Calculations on B1 cesium iodide with HSE yield a calculated Eg^dir of 4.99 eV. In the lab, CsI (Pm-3m) shows a band gap of 6.2 eV.